orthorhombic Pb$_2$CdAs$_2$ (space group #36); DFT (PBE); transverse speed of sound in a polycrystal 1.276 km/s; elastic Debye temperature 139.6 K
BaSr2CdGe4Si (space group Cm); BLYP; density of states within about 0.4 eV of the Fermi level 0.252 states/eV per atom
rhombohedral Mn$_2$NiAuSb$_2$ (space group #160), (11$\bar{2}$0) facet, 4.3 Å film; DFT (PBE) (remark: doubtful: it includes the strain energy of another functional's geometry); surface energy 0.93 J/m2
CaF2-type nickel disilicide, (1 1 0) facet, 7.6 Å film; DFT (PBE) (remark: doubtful: it includes the strain energy of another functional's geometry); surface energy 1.03 J/m2
tetragonal Na$_2$Mn$_2$AsSb (space group #99), neutral vacant Sb site, 24-atom cell; DFT (PBEsol) (remark: doubtful); net spin moment of the cell 0.427 μB; largest spin moment on one atom 3.587 μB
orthorhombic MgSn$_5$O$_6$ (space group #25); r2SCAN+rVV10; formation energy -1.60 eV/atom
rhombohedral LaSc$_2$BiO$_6$ (space group #146), neutral vacant Sc site (site 2 of 2), 30-atom cell, from the pure elements; DFT (PBEsol); formation energy 10.99 eV
tetragonal bismuth(III) oxybromide; rVV10; formation energy -1.38 eV/atom [lab value: formation enthalpy -297 kJ/mol]
monoclinic Sc$_2$GaAl$_3$N$_6$ (space group #12); WC; hole mass (harmonic mean over directions) 0.515 m_e
YTiSi (space group P4/nmm), (100) surface, 8.1 Å film; BLYP; density of states within about 0.2 eV of the Fermi level 1.134 states/eV per atom; spin polarisation near the Fermi level -1.34 %; largest spin moment on one atom 0.618 μB
hcp elemental lead, (0001) facet, 17.5 Å film; DFT (PBE); work function 3.68 eV [lab value: Pb (phase not stated): work function 4.25 eV (polycrystal or average over low-index faces)]
rhombohedral Sc$_2$Se$_2$Te (space group #160), two-dimensional crystal, 2 layers; rev-vdW-DF2; mean distance to the nearest neighbour 2.739 Å; height between the outermost atoms 16.08 Å; mean spacing of the layers 9.616 Å
β-elemental tin, (1 0 1) facet, 11.3 Å film; DFT (PBE); surface energy 0.37 J/m2 [lab value: Sn (I41/amd): mean surface energy 0.673 J/m² (at melting point, in vacuum, zero creep)]
rhombohedral germanium(II) sulfide (space group #160); DFT (PBEsol); volume 19.2 Å³/atom [lab value: GeS (Pnma): volume 20.48 Å³/atom (diffraction)]
cubic BaCaSn$_2$O$_6$ (space group #225); DFT (PBEsol); shear modulus (Hill average) 92.50 GPa; Young's modulus (Hill average) 231.7 GPa; highest zone-centre vibration of the computed cell 795.2 cm⁻¹; Poisson's ratio (Hill average) 0.253; longitudinal speed of sound in a polycrystal 6.681 km/s; transverse speed of sound in a polycrystal 3.844 km/s
trigonal molybdenum sulfoselenide (space group #164); r2SCAN0; theoretical widest gap near the Fermi level 1.763 eV; theoretical gap between filled and empty levels 1.763 eV [lab value: MoSeS (P3m1): optical gap 1.78 eV (film, 1 layer, 0 K, photoluminescence of the neutral exciton)]